cubic Cs₂ZrI₆, -1.6% (001) biaxial strain; DFT-PBEsol; strain-induced change in total energy: 1.290 meV per atom; mean in-plane normal stress in the tension-positive convention: -0.317 GPa
Ti3PtSi4 (Pm); DFT-PBEsol; volumetric mass density: 6.468 g cm⁻³; average nearest-neighbor distance: 2.463 angstrom; a-axis lattice constant: 4.924 angstrom; cell parameter along the b axis: 3.716 angstrom; lattice parameter c: 6.330 angstrom; cell angle beta (conventional cell): 91.65 deg
AlAsO₄ (P3₁21, No. 152); DFT-PBE; a-axis lattice constant: 5.141 angstrom; lattice parameter c: 11.47 angstrom; volumetric mass density: 3.149 g cm⁻³; average nearest-neighbor distance: 1.715 angstrom; vs experiment: a = 5.04 Å (quartz type (C8)), density = 3.25 g/cm³
MgZnCl₄ (C2/m, No. 12), +0.8% (100) biaxial strain; PBEsol+D3 (remark: doubtful); direction-averaged hole mass mh (harmonic mean): 1.024 m0
Pb₄SSeTe₂ (P3m1, No. 156); DFT-PBE; CBM effective mass: 0.57 m0
Li₆Mn₂CoO₆ (C2/c, No. 15); PBE+U; volume per atom: 10 A^3/atom
MgZnO₂ (R3̄m, No. 166), +2.4% (0001) biaxial strain; CHGNet 0.3.0 (machine-learned potential); volume per atom: 10 A^3/atom
NaCl-type YSb; DFT-PBE; volume per atom: 30 A^3/atom; vs experiment: volume = 29.28 Å³/atom (diffraction)
InSn₃ (Fm3̄m, No. 225), uniaxial [111] strain of +0.8%; DFT (r2SCAN) (remark: doubtful); average vF: 10.89 10⁵ m/s
InGa₇N₈ (P3m1, No. 156); PET-MAD-S 1.6+D3(BJ) (machine-learned potential); volume per atom: 12 A^3/atom
LaYAl2O6 (R32), +3.6% uniaxial strain along [11-20]; vdW-DF-cx (remark: doubtful: the cells may differ in a second way, such as a distortion that only some of them made, so their differences needn't come from the stated change); CBM effective mass: 1.19 m0
GeSi₃ (C2, No. 5); GFN1-xTB (tight binding) (remark: without LO-TO splitting); ω_max(Γ): 468 cm-1; vs experiment: Si0.75Ge0.25 (diamond-type random alloy, Fd-3m): highest zone-centre phonon = 502 cm⁻¹ (film, 300 K, Raman scattering)
KBiO2 (R-3m); SevenNet-l3i5 (machine-learned potential); frequency of the lowest Γ-point optical mode (negative values denote imaginary frequencies): -75.83 cm-1
Al₃As₂Sb (P3m1, No. 156), uniaxial [11̄00] strain of +0.75%; SevenNet-l3i5 (machine-learned potential); strain-induced change in total energy: 0.324 meV per atom; uniaxial stress (+ tensile, − compressive): 0.542 GPa
Ge3SiO8 (Cmmm), +1.5% biaxial strain in the (001) plane; DFT (r2SCAN); CBM effective mass: 0.30 m0
ScB₅P₆ (Amm2, No. 38); PBE+D3(BJ); volume per atom: 16 A^3/atom
MnPdNi₆ (P4/mmm, No. 123); PET-OMat-S (machine-learned potential) (remark: without LO-TO splitting); ω_max(Γ): 276 cm-1
TiSO₅ (Pnma, No. 62), uniaxial [010] strain of +2%; PBEsol0; calculated Eg (direct): 4.371 eV
kesterite Cu₂ZnSnSe₄, -1.2% (001) biaxial strain; DFT-PBEsol; strain-induced change in total energy: 1.550 meV per atom; mean in-plane normal stress in the tension-positive convention: -0.875 GPa
MnNi2Si (Fm-3m); SevenNet-l3i5 (machine-learned potential); volume per atom: 11 A^3/atom
zinc-blende InP, -1% (001) biaxial strain; PET-OMat-S+D3(BJ) (machine-learned potential); volume per atom: 25 A^3/atom; vs experiment: unstrained InP (F-43m): volume = 25.41 Å³/atom (diffraction)
ScLaBiAlO₆ (R3, No. 146); CHGNet 0.3.0 (machine-learned potential); frequency of the lowest Γ-point optical mode (negative values denote imaginary frequencies): 91.75 cm-1
TaMo (P4/nmm, No. 129); DFT (LDA); mean density of states in a window of roughly ±0.2 eV centred on EF: 0.599 states/eV per atom; average vF: 7.171 10⁵ m/s
Ba₂SrTi₃O₉ (Cmmm, No. 65); rigid-ion Morse (force field) (remark: without LO-TO splitting); ω_max(Γ): 694 cm-1